At the r²SCAN+D3(BJ)-ATM level, C_S (site 1 of 2) in 4H-ZnS (1 in 16) shows a ΔE_sub of 6.46 eV.
At the HISS level, the (11-20) surface of InAl4As4Sb (space group R3m) (4.1 Å film) shows a calculated E_gap of 2.68 eV.
At the sX-LDA level, Rb2PtH6 (space group Fm-3m, no. 225) shows a calculated E_gap of 4.25 eV.
At the DFT-r2SCAN level, neutral V_Zr in ScAgZrS4 (space group Imma, no. 74) (28-atom cell, from the pure elements) shows a defect formation energy of 9.55 eV.
At the DFT-PBEsol level, neutral V_Ag in Cs4Ag2PBi (space group Amm2, no. 38) (32-atom cell) shows a calculated largest Eg near the Fermi energy of 0.981 eV and a calculated ε(lowest unoccupied) − ε(highest occupied) of 0.000 eV.
At the DFT (LDA) level, a neutral Al interstitial in Ca4Al3Si (space group Pmm2) (32-atom cell) shows a DOS within ~0.4 eV of EF of 0.577 states/eV per atom.
According to DFT-r2SCAN, the (100) surface of Sc4CNO2 (space group I4/mmm) (11.2 Å film) has a DOS within ~0.2 eV of EF of 0.163 states/eV per atom.
According to DFT-PBEsol, Y3Ag2Ga (space group P4/mmm) has a DOS within ~0.4 eV of EF of 0.770 states/eV per atom.
At the DFT-r2SCAN level, CdHg3S2Se2 (space group Amm2, no. 38) shows a B0 of 54 GPa.
At the DFT-r2SCAN level, the (100) surface of Pt2ZnGa2 (space group P4/mbm) (6.9 Å film) shows an average distance from each atom to its closest neighbor of 2.483 Å, a distance between the top and bottom atomic planes of the slab of 5.931 Å and a minimum distance between any two atoms of 2.418 Å.
At the DSH level, a neutral Mg vacancy (site 1 of 3) in Mg5VO6 (space group C2/m) (36-atom cell) shows a calculated ε(lowest unoccupied) − ε(highest occupied) of 0.717 eV, a net spin magnetisation per cell of 7 μB and a max. atomic spin moment ms of 2.070 μB.
At the MACE-MPA-0 (machine-learned potential) level, TiP4 (space group C2/c, no. 15) shows a Debye temperature from elastic constants of 504.7 K.
At the r²SCAN+SOC level, neutral V_Hf (8-fold site) in Hf3Rh4In (space group R-3m, no. 166) (32-atom cell) shows a DOS within ~0.4 eV of EF of 0.645 states/eV per atom.
According to MACE-MPA-0 (machine-learned potential), Ba4CaTa3O12 (space group Im-3m, no. 229) has a ΔHf of -3.12 eV/atom.
According to DFT-PBEsol, Au4AgIn (space group C2/m, no. 12) has a V/N of 17.5 Å³ per atom.
According to DFT (LDA), LiTaIrAl (space group F-43m, no. 216) has an electron effective mass of 0.31 m0.
As measured, UCuPO (P4/nmm) has an ordered moment of 2.42 μB (for U, 2 K, neutron powder diffraction). At the PBEsol+SOC level, UCuPO (space group P4/nmm, no. 129) (remark: doubtful) shows a DOS within ~0.2 eV of EF of 1.270 states/eV per atom, a max. atomic spin moment ms of 1.400 μB and a maximum magnitude of the site-projected orbital moment of 1.480 μB.
At the DFT-r2SCAN level, an ultrathin sheet of ScSbSeTe2 shows an E_vac − E_VBM of 5.47 eV.
At the DFT-HSE06 level, Ta_Hf in Hf2AsP (space group R-3m, no. 166) (1 in 32) shows a DOS within ~0.4 eV of EF of 0.329 states/eV per atom.
According to HSE06+D3, gamma-H4NBr (space group P4/nmm) (remark: doubtful) has a harmonic mean of the directional hole effective masses of 1.287 m0.
According to optB86b-vdW, the (100) surface of SrMnPdAs2 (space group I-4m2) (8.3 Å film) (remark: doubtful: it includes the strain energy of another functional's geometry) has an E_surf of 1.12 J m-2.
According to r²SCAN+rVV10, Cu substituting for Pt (next to 8 Fe and 4 Pt) in Fe5Pt3 (space group Cmmm) (1 in 12) has a ΔE_sub of 0.59 eV.
At the DFT (LDA) level, a neutral Sb interstitial in Ga3Al3As4Sb2 (space group P3m1) (48-atom cell, from the pure elements) (remark: doubtful: it includes the strain energy of another functional's geometry) shows a defect formation energy of 3.23 eV.
At the PET-OMAD-S (machine-learned potential) level, neutral Cu_Pd (next to 6 Cu, 3 In and 3 Pd) in Pd4Cu3In2 (space group C2/m, no. 12) (36-atom cell, from the pure elements) shows a defect formation energy of 0.69 eV.
At the DFT-r2SCAN level, the (11-20) surface of Cu3Al (space group P3m1) (5.3 Å film) shows an electron work function of 4.27 eV.
According to DFT (LDA), the (11-20) face of Ba2H3I (space group P-3m1, no. 164) (11.1 Å film) has an E_vac − E_VBM of 3.63 eV.
According to DFT-HSE06, neutral Sc_i in MgSc14Hf (space group P4/mmm, no. 123) (32-atom cell) has a DOS within ~0.4 eV of EF of 1.012 states/eV per atom.
At the PET-OMAD-S (machine-learned potential) level, an ultrathin sheet of IrSnSe4 (space group C2/m, no. 12) (1 layer) (remark: doubtful: it includes the strain energy of another functional's geometry) shows a ΔHf of -0.31 eV/atom.
At the DFT-r2SCAN level, Mg2YPt9 (space group P4/mmm, no. 123) shows an a-axis lattice constant of 4.000 Å and a unit-cell parameter c of 11.89 Å.
At the DFT-r2SCAN level, vanadium at the Y position (site 1 of 2) in cubic Y2O3 (1 in 16) shows a net spin magnetisation per cell of 2 μB and a max. atomic spin moment ms of 1.712 μB.
According to r²SCAN+rVV10, Al_Sn (site 2 of 4) in a sheet of HfSn4SSe9 (12.5% Al) (remark: doubtful) has a net spin magnetisation per cell of 0.337 μB and a max. atomic spin moment ms of 0.064 μB.
At the HSE03+SOC level, the (100) face of Ti2TaGe2 (space group P4/mbm, no. 127) (6.8 Å film) shows a calculated E_gap of 0.00 eV.